Simulation summary

PBE gives Si2GeSn [R3m] a lattice parameter a of 4.111 Å and a unit cell dimension c of 20.33 Å.
r2SCAN predicts that BiGaNiIr [Pmn21] has a lattice parameter a of 3.939 Å, a lattice parameter b of 5.282 Å, a unit cell dimension c of 6.884 Å, a density ρ of 12.28 g cm⁻³, a mean nearest-neighbor separation of 2.525 Å and a minimum interatomic distance of 2.460 Å.
r2SCAN predicts that Cs replacing Ba (CsBa) in PtBaSi3 [I4mm] (on 1 of 5 sublattice sites) has a lattice parameter a of 4.430 Å, a unit cell dimension c of 10.15 Å, a ⟨d⟩ from the doped site to its 17 NNs of 3.412 Å and a relative change in volume per atom of 1.065 %.
r2SCAN gives WGeSi [I4mm] a lattice parameter a of 3.268 Å, a unit cell dimension c of 7.993 Å, a density ρ of 11.07 g cm⁻³, a mean nearest-neighbor separation of 2.620 Å and a minimum interatomic distance of 2.612 Å.
PBEsol predicts that PdLi2O2 [Immm] has a lattice parameter a of 2.988 Å, a lattice parameter b of 3.776 Å, a unit cell dimension c of 9.077 Å, a density ρ of 4.939 g cm⁻³, a mean nearest-neighbor separation of 1.951 Å and a minimum interatomic distance of 1.933 Å. As measured, it has a = 2.975, b = 3.74, c = 9.354 Å (diffraction, on the paper's own axes) and a density of 4.85 g/cm³ (Li2CuO2 type, single crystal, X-ray density, single-crystal X-ray diffraction).
PBEsol gives Ga replacing Si (GaSi) in MnP-type PtSi (Ga doping level: 25%) a lattice parameter a of 5.577 Å, a lattice parameter b of 3.585 Å, a unit cell dimension c of 6.014 Å, a ⟨d⟩ from the doped site to its 8 NNs of 2.633 Å and a relative change in volume per atom of 0.927 %.
PBEsol gives Mn replacing Cu (MnCu) (next to 2 Al and 10 Cu) in Al3Cu5 [C2/m] (on 1 of 15 sublattice sites) a lattice parameter a of 11.01 Å, a lattice parameter b of 2.755 Å, a unit cell dimension c of 8.686 Å, a ⟨d⟩ from the doped site to its 12 NNs of 2.624 Å and a relative change in volume per atom of 0.697 %.
PBE gives SnTiO4 [I-4m2] a lattice parameter a of 3.884 Å, a unit cell dimension c of 10.38 Å, a density ρ of 4.892 g cm⁻³, a mean nearest-neighbor separation of 2.003 Å and a minimum interatomic distance of 1.993 Å.
r2SCAN gives SiC [Cm] a lattice parameter a of 10.49 Å, a lattice parameter b of 3.037 Å and a unit cell dimension c of 7.769 Å.
PBEsol predicts that In replacing Ge (InGe) in kesterite ZnAg2GeS4 [I-4] (on 1 of 4 sublattice sites) has a lattice parameter a of 5.637 Å, a unit cell dimension c of 10.66 Å, a ⟨d⟩ from the doped site to its 4 NNs of 2.448 Å and a relative change in volume per atom of 1.516 %.
PBEsol gives an isolated sheet of Bi2ZnSe4 a lattice parameter a of 4.015 Å and a height difference Δz between the highest and lowest atoms of 9.923 Å.
PBE predicts that cubic In2Ge2O7 has a lattice parameter a of 9.874 Å, a density ρ of 6.720 g cm⁻³, a mean nearest-neighbor separation of 1.974 Å and a mean interatomic distance between germanium and its 6 nearest neighbouring atoms of 1.913 Å.